Computed values

Crystal & Space group & Case & Theory & Calculated minimum vertical gap between the valence and conduction bands [eV] & measured \\
\hline
Li2ZnGe & F-43m & - & HSE & 1.24 & - \\
cubic chromium nitride & - & - & r2SCANh & 1.65 & - \\
wurtzite ZnS & P63mc & on the r2SCAN structure & LC-ωPBE & 8.35 & band gap = 3.91 eV (2H, 2 K, gap at Gamma) \\
CdI2-type manganese(II) iodide & - & - & r2SCANh & 3.64 & MnI2 (P-3m1): band gap = 4.4 eV (film, 1 layer, scanning tunnelling microscopy and spectroscopy) \\
BaIn$_2$O$_4$ & P2$_1$/c & geometry: r2SCAN & HLE17 & 2.02 & band gap = 2.8 eV (monoclinic, powder, diffuse reflectance) \\
copper metaborate & I$\bar{4}$2d & - & r2SCAN0 & 5.39 & optical gap = 4.0 eV (roughly, the edge of charge-transfer absorption, at an unstated temperature) \\
cristobalite-type BPO4 & I-4 & - & B3LYP & 9.68 & - \\
double perovskite Sr$_2$InNbO$_6$ & P2$_1$/c & - & HSE & 5.50 & - \\
double perovskite cesium sodium bismuth chloride & - & after r2SCAN+rVV10 structural relaxation & G0W0 from r2SCAN & 6.37 & - \\
demicheleite-(Cl) (bismuth sulfochloride) & - & after r2SCAN+rVV10 structural relaxation & evGW0 & 3.02 & band gap = 1.89 eV (experimental value quoted from Springer Materials) \\
bytízite (Cu$_3$SbSe$_3$) & - & geometry: r2SCAN & LAK & 1.05 & - \\
willemite-type zinc germanate & - & - & vdW-DF2 & 1.60 & band gap = 4.6 eV (willemite) \\
KSbSe$_2$ & P$\bar{1}$ & after r2SCAN+rVV10 structural relaxation & B3LYP & 2.53 & - \\
calcium metagermanate perovskite & Pnma & - & HSEsol & 4.26 & - \\
KZn4(BO3)3 & P2/c & - & optB86b-vdW & 2.90 & - \\
rhombohedral cesium germanium bromide & R3m & after r2SCAN+rVV10 structural relaxation & G0W0 from r2SCAN, plus r2SCAN's shift by spin-orbit coupling & 2.15 & - \\
chalcopyrite AgGaSe2 & I-42d & - & HSE06+D3 & 1.52 & band gap = 1.8 eV (powder, optical band gap) \\
cesium hydroxide & Cmc2$_1$ & - & HSEsol & 5.53 & - \\
TaCl5 & C2/m & - & r2SCAN0 & 5.05 & - \\
SeO2 & P42/mbc & - & HSE & 5.60 & - \\
mercuric sulfate & Pmn2$_1$ & - & HSE06+D3 & 3.87 & - \\
chalcopyrite cadmium germanium arsenide & I$\bar{4}$2d & after r2SCAN+rVV10 structural relaxation & B3LYP & 0.63 & band gap = 0.53 eV \\
BaSn2S5 & Pccn & on the r2SCAN+rVV10 structure & G0W0 from r2SCAN & 2.85 & - \\
lithium metasilicate & Cmc2$_1$ & geometry: r2SCAN & HSE & 7.50 & - \\